First-principles data

PET-MAD-S 1.6 (machine-learned potential) gives rock-salt NSc (+1.5% axial strain along [001] at fixed cross-section) a minimum optical phonon frequency ω_min at the Γ point (imaginary modes negative) of 318.7 cm⁻¹.

PBEsol predicts that PSbSiZn in I212121, orthorhombic has an average electron effective mass of 0.14 m0.

PET-OMAD-S (machine-learned potential) gives BInN2 in P3m1, trigonal a minimum optical phonon frequency ω_min at the Γ point (imaginary modes negative) of 190.1 cm⁻¹.

Experimentally, FePd (P4/mmm) has an ordered moment of 3.01 μB (for Fe, extrapolated from room temperature to 0 K, by neutron diffraction). r2SCAN gives L10 FePd a density of states N(E) averaged over approximately EF ± 0.2 eV of 0.580 states/eV per atom, a mean carrier speed at the Fermi energy of 5.480 10⁵ m/s, a spin polarisation near the Fermi level of -54.59 % and a largest on-site spin moment of 3.160 Bohr magnetons.

PBE+D3(BJ) gives IrTe2 in P-3m1, trigonal (+0.75% strain applied along the [11-20] axis) a density of states N(E) averaged over approximately EF ± 0.2 eV of 0.570 states/eV per atom, a mean carrier speed at the Fermi energy of 6.019 10⁵ m/s, a strain energy per atom of 0.354 meV/atom and a uniaxial stress σ (positive in tension) of 0.626 GPa.

r2SCAN predicts that WTiO4 in Cmmm has a formation energy of -2.62 eV per atom.

In the lab, Ba2BiNbO6 (double perovskite, R-3) shows a band gap of 2.8 eV (film, 300 K, UV-vis-NIR absorption). PW91 predicts that Ba2BiNbO6 in P4/mmm, tetragonal has a computed electronic band gap of 0.00 eV.

PBEsol predicts that C5HfNb2Ta2 in Cm, monoclinic has a density of states N(E) averaged over approximately EF ± 0.2 eV of 0.311 states/eV per atom.

PET-OMat-S (machine-learned potential) predicts that scheelite-type CrO4Y ((001) in-plane biaxial strain of -2%) has a strain energy per atom of 8.134 meV/atom and an average of the two in-plane principal stresses (tension taken as positive) of -5.566 GPa.

r2SCAN predicts that EuGe2-type CaSi2 in P-3m1, trigonal ((11-20) in-plane biaxial strain of -2.25%) has a density of states N(E) averaged over approximately EF ± 0.2 eV of 0.171 states/eV per atom, a mean carrier speed at the Fermi energy of 6.621 10⁵ m/s and an average of the two in-plane principal stresses (tension taken as positive) of -2.897 GPa.

PBE gives perovskite RbMnF3 in Pm-3m a largest on-site spin moment of 4.843 Bohr magnetons.

PBEsol predicts that BaFe2HfO6 in R3, rhombohedral ((0001) in-plane biaxial strain of -2.4%) has a computed electronic band gap of 0.70 eV.

r2SCAN predicts that ClPSc2 in Fmmm, orthorhombic (P = 6 GPa) has a distance from chlorine to the furthest atom in its first coordination sphere of 2.639 Å and a volumetric strain of -8.468 %.

SCAN gives CNTiW in R3m, rhombohedral a computed electronic band gap of 0.00 eV.

PBEsol predicts that a sheet of Hf2TiSe6 (+1% uniaxial strain along a shortest lattice vector) has an electron affinity of 5.33 eV.

SevenNet-0 (machine-learned potential) predicts that CsMo2Se6 in Fd-3m has a formation energy of -0.40 eV per atom.

PBE gives δ′-NbN in P63/mmc (+2% uniaxial strain along [0001], other dimensions held) a density of states N(E) averaged over approximately EF ± 0.2 eV of 0.202 states/eV per atom, a mean carrier speed at the Fermi energy of 4.121 10⁵ m/s, a strain energy per atom of 7.750 meV/atom and a uniaxial stress σ (positive in tension) of 11.77 GPa.

r2SCAN gives C2MnO6Zn in R-3, rhombohedral a largest on-site spin moment of 4.576 Bohr magnetons.

PBE predicts that H2NaRb in P4/mmm, tetragonal has a computed smallest valence-to-conduction band gap at the same k-point of 2.083 eV.

r2SCAN predicts that Hg7S4Se3 in R3m has a cell volume per atom of 27.6 Å3/atom.

r2SCAN predicts that O5SnW in Cm, monoclinic ((001) in-plane biaxial strain of -0.75%) (remark: doubtful: the cell may not be fully relaxed) has a computed smallest valence-to-conduction band gap at the same k-point of 2.516 eV.

PBE+U predicts that AgCs2F6Ni in R-3m, rhombohedral has a largest on-site spin moment of 1.830 Bohr magnetons.

r2SCAN predicts that AgAuCu in I4mm, tetragonal (P = 16 GPa) has a density of states N(E) averaged over approximately EF ± 0.2 eV of 0.266 states/eV per atom and a mean carrier speed at the Fermi energy of 11.40 10⁵ m/s.

PET-OMat-S+D3(BJ) (machine-learned potential) predicts that BiNb2O10Ta in P-4, tetragonal has an elastic stiffness coefficient c44 of 26.07 GPa.

GLLB-SC predicts that CdMoO6Te in P-421m, tetragonal has an average electron effective mass of 1.84 m0.

PBE+D3(BJ) predicts that S3SeSn2 in P3m1, trigonal has a computed smallest valence-to-conduction band gap at the same k-point of 0.744 eV.

r²SCAN0 predicts that ScAlB2N4 in Pm (-1% uniaxial strain along [001]) has a computed electronic band gap of 4.37 eV.

SevenNet-l3i5 (machine-learned potential) gives GeZrN2 in R-3m a formation energy of -0.41 eV per atom.

r2SCAN gives Cr4FeMgO8 in Imm2, orthorhombic (-0.75% strain applied along the [100] axis) a magnetic moment of 0.29 μ_B/atom.

PBE+D3 gives Al2Ga3InN6 in Cm, monoclinic an average electron effective mass of 0.18 m0.

PBE predicts that CdS2Zn in P-4m2, tetragonal has a hole conductivity effective mass (directional harmonic mean) of 0.328 m0.

r2SCAN predicts that Ba2KO10V3 in P4/mmm, tetragonal has a magnetic moment of 0.00 μ_B/atom.